At the r2SCAN meta-GGA level, a lead substitutional on calcium in CuCaBN (P4/nmm, tetragonal) (1 in 8) shows a density of states N(E) averaged over approximately EF ± 0.4 eV of 0.253 states/eV per atom. According to DFT (PBEsol), the (001) scheelite-type CrSrO4 surface (9.2 Å film) has a computed VBM–CBM gap of 2.4 eV. In the lab, bulk CrSrO4 (P21/c) shows a band gap of 2.44 eV (powder, UV-visible diffuse reflectance).